Calculated properties

- calcite-type VBO3 (space group R-3c), -1% biaxial strain in the (0001) plane: MACE-MPA-0 (machine-learned potential) average volume per atom 9.3 A^3/atom [experiment: unstrained VBO3 (R-3c): volume 8.64 Å³/atom (diffraction)]
- AgGa3 (space group P63/mmc): rVV10 (remark: doubtful) electronic DOS in a window of about ±0.2 eV centered on the Fermi energy 0.344 states/eV per atom
- ordered Sn0.125Si0.875C (space group P3m1, trigonal), -3% [0001] uniaxial strain, lateral dimensions fixed: MACE-MPA-0+D3(BJ) (machine-learned potential) ΔE vs. the undeformed cell 17.21 meV/atom, uniaxial stress (tension positive) -17.36 GPa
- CsRbCrF6 (space group Cmcm, orthorhombic): PBE+U magnetic moment 0.22 μB per atom